| Crystal | Space group | Case | experiment | Functional | Remark | Result |
|---|---|---|---|---|---|---|
| Hf2SrBaO6 | Imm2 | - | - | DFT (PBEsol) | doubtful | hole effective mass m_h* harmonically averaged over directions 2.312 m_0 |
| SiC | P63/mmc | - | SiC (R3m): volume = 10.34 Å³/atom (diffraction) | RPBE+D3 | - | atomic volume 8.5 Å³ per atom |
| VNb2Ta3N6 | P-6 | - | - | DFT (r2SCAN) | - | calculated band gap E_g 0.00 eV |
| Mg2CdSeTe2 | P3m1 | - | - | DFT (PBE) | - | calculated E_g (direct) 1.126 eV |
| RuLaBa2S6 | R-3 | under 1.5 GPa | - | DFT (PBE) | doubtful | DOS within ~0.2 eV of E_F 0.520 states/eV per atom; spin polarization P close to the Fermi level -50.24 %; highest spin moment of any atom 1.515 Bohr magnetons |
| TaTiPb2O6 | Pmm2 | under 1.5 GPa | - | DFT (PBE) | - | magnetic moment per atom 0.06 μB per atom |
| AlGaSb2 | Pmc21 | - | - | DFT (r2SCAN) | - | hole effective mass m_h* harmonically averaged over directions 0.157 m_0 |
| HfSb | Pm-3m | - | - | DFT (PBE) | without LO-TO splitting | ω_max(Γ) 126 cm-1 |
| L12 Cu3Au | - | - | volume = 13.08 Å³/atom (diffraction) | AM05 | - | atomic volume 12.8 Å³ per atom |
| In6AlGaS8 | Amm2 | - | - | DFT (PBEsol) | - | calculated E_g (direct) 0.794 eV |
| SiGe | Imm2 | - | - | DFT (PBEsol) | - | S-wave velocity of the polycrystalline material 3.784 km s⁻¹; Θ_D (elastic) 448.4 K |
| Sn2TiSe6 | R-3 | - | - | DFT (LDA) | - | atomic volume 22.9 Å³ per atom |
| GaIn3Se4 | P3m1 | biaxial ε_∥ = -1%, (0001) plane | - | HSE06@PBE | - | calculated E_g (direct) 1.193 eV |
| TaZr3S8 | P2/m | - | - | DFT (PBE) | doubtful: it includes the strain energy of another functional's geometry | ΔH_f -1.45 eV/atom |
| cubic VC | - | - | volume = 9.14 Å³/atom (diffraction) | DFT (r2SCAN) | - | atomic volume 8.9 Å³ per atom |
| SrPbS2 | R-3m | - | - | DFT (PBEsol) | - | volumetric mass density 5.651 g/cc; average nearest-neighbour interatomic distance 2.972 Å; a-axis length 4.205 Å; c lattice constant 20.67 Å; average of the 6 shortest interatomic distances from the Sr site 2.968 Å |
| Ti2HfCN2 | I4/mmm | - | - | DFT (PBEsol) | - | atomic volume 10.4 Å³ per atom |
| PbTiO2S | P4/mmm | - | - | DFT (PBE) | - | calculated band gap E_g 0.26 eV |
| B3 MgS | - | - | MgS (Fm-3m): volume = 17.61 Å³/atom (diffraction) | PBE+SOC | - | atomic volume 23.6 Å³ per atom |
| cubic Laves phase PbAu2 | - | biaxial ε_∥ = +1.6%, (001) plane | - | EAM (force field) | without LO-TO splitting | ω_max(Γ) 124 cm-1 |
| AuAlSb4O12 | P2/m | +1.6% biaxial strain in the (010) plane, other dimensions held | - | DFT (PBE) | - | average nearest-neighbour interatomic distance 2.044 Å; minimum first-shell coordination distance d_min of O 1.980 Å; distance from O to its farthest first-shell neighbor 2.299 Å |
| Ag11CuSn4 | Amm2 | +1.6% biaxial strain in the (001) plane | - | DFT (PBEsol) | - | DOS within ~0.4 eV of E_F 0.264 states/eV per atom; strain energy per atom 2.970 meV per atom; avg. in-plane stress (+ = tension) 1.524 GPa |
| EuLuCl6 | P-6 | - | - | DFT (PBEsol) | - | atomic volume 23.2 Å³ per atom |
| ZrV4C3 | P63/mmc | at 5 GPa | - | DFT (r2SCAN) | - | atomic volume 11.0 Å³ per atom |